Au₃AsTe₄ (space group I-42m), (001) plane strained biaxially by +2.25%, remaining dimensions unchanged by PET-OMAD-S (machine-learned potential) => lowest zone-center optical phonon frequency (negative if imaginary) 10.32 cm^-1
TaNbGa2 (space group Pm) by DFT (LDA) => volume 15.8 Å³/atom
YScCSe (space group P-3m1) by DFT-r2SCAN => DOS within ~0.2 eV of EF 0.033 states/eV per atom
Al₂CF₂ (space group P-3m1) by PBE0 => calculated bandgap energy 2.92 eV
AgCu5 (space group P4/mmm), at 10 GPa by r2SCAN+D3(BJ) => volume 11.6 Å³/atom
In2SnS (space group I-42d) by TPSS => ΔEf -0.16 eV atom⁻¹
Cs₄Sn₃PbSb₄ (cesium tin lead antimonide) (space group P3m1), (10-10) in-plane biaxial strain of -2.4% by DFT-PBEsol => volume 39.2 Å³/atom
Ba-Sc-La compound BaSc₂La (space group P4/mmm) by DFT-PBEsol => density 4.765 g cm⁻³, average nearest-neighbor distance ⟨dNN⟩ 3.412 angstrom, lattice parameter a 3.632 angstrom, lattice constant c 9.672 angstrom, Sc-site bond length averaged over the 13 nearest neighbours 3.620 angstrom
SrAuAs (strontium gold arsenide) (space group P6₃/mmc) by DFT-HSE06 => ΔEf -1.01 eV atom⁻¹
C15 LaNi₂ by PBEsol+DMFT => largest long-lived d-shell local moment in the paramagnetic state 0.048 μB, instantaneous d-shell moment (maximum over sites) 1.026 μB, quasiparticle mass renormalization 1.311
Cd₂Zn₃S₃Se₂ (space group R3m) by PET-MAD-S 1.6 (machine-learned potential) => C44 18.96 GPa, Poisson's ratio (Hill) 0.333, aggregate compressional wave velocity VP 4.324 km/s, transverse wave speed cT in a polycrystalline solid 2.162 km/s, Debye temperature from elastic constants 253.8 K
SC16 AlAs, using the GaAs cell parameters by PBEsol+D3(BJ) => calculated min. direct gap 0.406 eV [lab value: unstrained AlAs (F-43m): smallest direct gap 3.02 eV (at room temperature)]
double perovskite Ba₂LuSbO₆ by DFT (LDA) => calculated min. direct gap 3.931 eV
PtSn2S5Se (space group P3m1) by r2SCAN+D3(BJ) => me* 0.51 m_0
Sn₃C (tin carbide) (space group R-3m) by DFT-PBEsol => phonon-limited basal-plane resistivity at 300 K 21.55 μΩ·cm, c-axis ρe-ph at 300 K 28.74 μΩ·cm, total EPC strength λ 1.260, electron mean free path at 300 K 4.478 nm
SnZnTe₂ (tin zinc telluride) (space group P3m1) by r2SCAN+rVV10 => volume 33.2 Å³/atom
Mo2N (space group R-3m), at 2 GPa by DFT-HSE06 => DOS within ~0.2 eV of EF 0.385 states/eV per atom, average Fermi velocity 5.015 10⁵ m/s
Zr-Ag-Al compound ZrAgAl (space group P-6m2) by DFT-PBEsol => bulk elastic modulus 118 GPa
TaHf₂AlB₈ (tantalum hafnium aluminum boride) (space group P6/mmm) by MS2 (remark: doubtful: it includes the strain energy of another functional's geometry) => ΔEf -0.65 eV atom⁻¹
Mg₅SeTe₄ (space group I-4m2), (001) in-plane biaxial strain of -2% by DFT-PBEsol => volume 31.4 Å³/atom
LuInOS (space group Cmme) by DFT-HSE06 => DOS within ~0.2 eV of EF 0.162 states/eV per atom
Sr₂Ru₄Si₃Ge (space group Amm2) by PBEsol+DMFT => largest long-lived d-shell local moment in the paramagnetic state 0.025 μB, instantaneous d-shell moment (maximum over sites) 1.403 μB, quasiparticle mass renormalization 1.094
CdMnSe₂ (cadmium manganese selenide) (space group Pmm2) by DFT-PBEsol (remark: not the ground state; doubtful: the gap is so narrow that the bands may be crossed or inverted) => calculated bandgap energy 0.04 eV
Sr-Ni-Zn-Al compound SrNi₃ZnAl (space group P2/m) by HSE12s+SOC => DOS within ~0.2 eV of EF 0.406 states/eV per atom
BaSr₃O₈ (barium strontium oxide) (space group Immm) by MACE-MPA-0+D3(BJ) (machine-learned potential) => ΔEf -2.15 eV atom⁻¹
Cu₂HgBr₂I₂ (space group P1) by DFT-PBEsol => lowest zone-center optical phonon frequency (negative if imaginary) 32.87 cm^-1
CdAl₄P₄Te (space group R3m), -2% [11-20] uniaxial strain by DFT-r2SCAN (remark: without LO-TO splitting) => highest Γ-point phonon frequency 456 cm^-1
Fr₂RhF₅ (francium rhodium fluoride) (space group P4/mmm), (001) in-plane biaxial strain of -2% by DFT-r2SCAN (remark: without LO-TO splitting) => highest Γ-point phonon frequency 514 cm^-1
Sr₂LuSbO₆ (space group C2/m) by SevenNet-0 (machine-learned potential) => G_VRH 69.43 GPa, Young's modulus (Voigt–Reuss–Hill average) 178.5 GPa, Poisson's ratio (Hill) 0.285, aggregate compressional wave velocity VP 5.867 km/s, transverse wave speed cT in a polycrystalline solid 3.217 km/s, Debye temperature from elastic constants 442.4 K
Co-Pt-Ni-Al compound CoPtNiAl₃ (space group P4mm) by rSCAN => DOS within ~0.2 eV of EF 0.445 states/eV per atom
AlFBrI (space group R3m) by rVV10 => lowest zone-center optical phonon frequency (negative if imaginary) -186.0 cm^-1
SnGe3S4 (space group P3m1) by r2SCAN+rVV10 (remark: doubtful: it relaxed to a cell whose proportions differ from the given one's by over 8%) => ΔEf -0.31 eV atom⁻¹